monoclinic C15H14O5 (P2_1, No. 4) was studied in r2SCAN+rVV10, where its mean Bader effective charge QB of C equals 0.32 e, its mean Bader effective charge QB of H equals 0.08 e and its mean Bader effective charge QB of O equals -1.18 e.
cubic PdCuP (F-43m, No. 216) was studied in DFT-r2SCAN, where its shortest Cu–P bond length equals 2.42 Å and its shortest Pd–P bond length equals 2.42 Å.
orthorhombic HoSeF (Pnma, No. 62) was studied in r2SCAN shifted to the HSE06 gap, where its refractive index na at 589 nm equals 2.44, its refractive index nb at 589 nm equals 2.28 and its real part of the refractive index for E ∥ c at 589 nm equals 2.34.
Within DFT-r2SCAN, Co4SnS8 (F-43m) is found to have an average atomic basin volume of cobalt from Bader analysis of 9.4 Å3, an average atomic basin volume of tin from Bader analysis of 19.1 Å3 and an average atomic basin volume of sulfur from Bader analysis of 21.8 Å3.
monoclinic C10H8N6 (P2_1, No. 4) was studied in r2SCAN+rVV10 shifted to the HSE06 gap, where its direct-transition absorption onset at α = 1 × 10⁴ cm⁻¹ equals 4.30 eV, its calculated E_onset − Eg equals 0.38 eV, its direct-transition absorption onset at α = 10 × 10⁴ cm⁻¹ equals 4.30 eV, its absorption coefficient at 589 nm from direct transitions equals 0.00 per μm and its maximum theoretical PV efficiency for a 0.5-micrometer-thick absorber (direct absorption only) equals 0.0 %.
cubic Sc12Ni6Pd (Im-3, No. 204) was studied in DFT-r2SCAN, where its average atomic basin volume of scandium from Bader analysis equals 13.9 Å3, its average atomic basin volume of nickel from Bader analysis equals 23.8 Å3 and its average atomic basin volume of palladium from Bader analysis equals 38.1 Å3.
Within r2SCAN+rVV10, triclinic C4H16Cl2CuN4O8 (P-1, No. 2) is found to have a density of states effective mass for electrons of 12 mₑ, a CB effective density of states at 300 K of 1.1e+21 cm⁻³, a ΔE to next CB (same spin) of 2.55 eV, an energy separation to the opposite-spin conduction band minimum of 2.57 eV, an effective hole mass of 15 mₑ and a m*_DOS,h of 10 mₑ.
Within DFT-r2SCAN, orthorhombic YMnGa4 (Pmma, No. 51) is found to have a main component Vzz of the EFG tensor at Y of 3.91 ×10²¹ V/m², a ηQ(Y) of 0.06, a main component Vzz of the EFG tensor at Mn of -1.59 ×10²¹ V/m², a ηQ(Mn) of 0.03, a size of the Mn NMR quadrupolar coupling CQ of 12.7 MHz and a highest pure quadrupole resonance frequency of manganese of 3.82 MHz.
monoclinic Rh8Pt2Al (C2/m, No. 12) was studied in DFT-r2SCAN, where its main component Vzz of the EFG tensor at Al equals 0.15 ×10²¹ V/m², its ηQ(Al) equals 0.64, its size of the Al NMR quadrupolar coupling CQ equals 0.545 MHz and its highest pure quadrupole resonance frequency of aluminum equals 0.153 MHz.
Within DFT-r2SCAN, hexagonal Ti4GePN2 (P-6m2, No. 187) is found to have an absorption cross section per unit volume of a small sphere in water from 400 to 700 nm of 15 μm²/μm³ and an absorption cross section per unit volume of a small sphere in water from 700 to 1350 nm of 4.9 μm²/μm³.
orthorhombic Cm3NbO7 (Cmcm, No. 63) was studied in DFT-r2SCAN, where its calculated fundamental gap including spin–orbit effects equals 1.89 eV.
monoclinic Ca2Rh3As2 (C2/m, No. 12) was studied in DFT-r2SCAN, where its g(EF) equals 0.59 per eV per atom.
orthorhombic Hf2ZrPtAu2Al3 (Amm2, No. 38) was studied in DFT-r2SCAN, where its average atomic basin volume of hafnium from Bader analysis equals 14.2 Å3, its average atomic basin volume of zirconium from Bader analysis equals 14.3 Å3, its average atomic basin volume of platinum from Bader analysis equals 33.5 Å3, its average atomic basin volume of gold from Bader analysis equals 30.5 Å3 and its average atomic basin volume of aluminum from Bader analysis equals 8.2 Å3.
Within DFT-HSE06, Li3Mn2PuS6 (C2/m) is found to have a calculated bandgap energy of 0.00 eV.
monoclinic Cu3S2F2 (P2_1/c, No. 14) was studied in DFT-r2SCAN, where its g(EF) equals 0.17 per eV per atom.
Within DFT-r2SCAN, monoclinic calcium stannate (P2_1/c, No. 14) is found to have a mean atomic volume of 12.9 Å^3/atom. As measured, CaSnO3 (Pm-3m) has a volume of 10.97 Å³/atom (diffraction).